{"formula": "MnPd2O6 (manganese palladium oxide)", "sg": "P-31m, trigonal", "xc": "DFT-LDA", "net magnetic moment μ [μB/atom]": 0.33}
{"formula": "Mg-Zr-Ni compound MgZrNi2", "sg": "Amm2, orthorhombic", "case": "(010) face, 10.1 Å thick film", "xc": "hybrid DFT (HSE06)", "computed bandgap [eV]": 0.00}
{"formula": "PdPt3Ni6", "sg": "Pm", "xc": "MS1", "electronic density of states near the Fermi level (within about 0.4 eV) [states/eV per atom]": 0.610, "spin polarisation near the Fermi level [%]": -31.62, "maximum local spin moment [Bohr magnetons]": 1.100}
{"formula": "InSnSe3 (indium tin selenide)", "sg": "P-1, triclinic", "case": "(001) face, 21.6 Å thick film", "xc": "DFT (PBEsol)", "electronic density of states near the Fermi level (within about 0.2 eV) [states/eV per atom]": 0.233}
{"formula": "Ba2Sc2O5", "sg": "Pbam", "case": "Sr substituting for Ba, 1 in 8", "xc": "r²SCAN+rVV10", "substitution energy E_sub [eV]": 0.02}
{"formula": "M-TaYO4", "sg": "C2/c, monoclinic", "xc": "r²SCANh", "computed widest DOS gap near the Fermi level EF [eV]": 5.525, "computed energy separation between the highest filled and lowest empty states [eV]": 5.525, "measured": "band gap 5.0 eV (transmittance)"}
{"formula": "Sr-Ag-Zn compound Sr2Ag3Zn", "sg": "Fmmm, orthorhombic", "xc": "hybrid DFT (HSE06)", "electronic density of states near the Fermi level (within about 0.4 eV) [states/eV per atom]": 0.444}
{"formula": "Sc2VIr5B2", "sg": "P4/mbm", "case": "Ru substituting for Ir (4-fold site), 1 in 20", "xc": "r²SCAN+rVV10", "electronic density of states near the Fermi level (within about 0.4 eV) [states/eV per atom]": 0.332, "spin polarisation near the Fermi level [%]": 51.93, "maximum local spin moment [Bohr magnetons]": 1.149}
{"formula": "HfAgGe2 (hafnium silver germanide)", "sg": "P4/nmm, tetragonal", "case": "(101) face, 3.6 Å thick film", "xc": "hybrid DFT (HSE06)", "electronic density of states near the Fermi level (within about 0.2 eV) [states/eV per atom]": 0.477}
{"formula": "KScS2 (potassium scandium sulfide)", "sg": "R-3m, rhombohedral", "xc": "DFT (r2SCAN)", "E_form [eV/atom]": -2.06}
{"formula": "CaLa2O2 (calcium lanthanum oxide)", "sg": "I4/mmm, tetragonal", "case": "(100) face, 8.2 Å thick film", "xc": "DFT (r2SCAN)", "work function [eV]": 2.48}
{"formula": "Ti2WAl", "sg": "Fm-3m", "case": "(110) surface, 6.7 Å film", "xc": "HSE12", "electronic density of states near the Fermi level (within about 0.2 eV) [states/eV per atom]": 0.391}
{"formula": "Sr6Sn2O (strontium tin oxide)", "sg": "P-3m1, trigonal", "xc": "MS-PBEl", "computed bandgap [eV]": 0.00}
{"formula": "Tl2ReCl6 (thallium rhenium chloride)", "sg": "Fm-3m, cubic", "case": "(111) face, 5.6 Å thick film", "xc": "hybrid DFT (HSE06)", "remark": "not the ground state", "electron affinity (EA) [eV]": 4.07}
{"formula": "NbSe2Br2", "sg": "C2/m, monoclinic", "xc": "r²SCAN+D3(BJ)-ATM", "remark": "doubtful", "me* [m_e]": 0.80}
{"formula": "Sc2SrS3O", "sg": "Cmc21, orthorhombic", "xc": "MACE-MPA-0 (machine-learned potential)", "cell volume per atom [A^3/atom]": 19.8}